Simulation summary

InSb (indium antimonide) [P4/mmm] / r²SCAN / volume 29 Å³/atom; vs lab value: InSb (F-43m): volume = 33.98 Å³/atom (diffraction)
TiSnPbSrO6 [I-4] / SevenNet-l3i5 (machine-learned potential) / lowest optical phonon at the zone centre (negative if imaginary) -47.76 cm⁻¹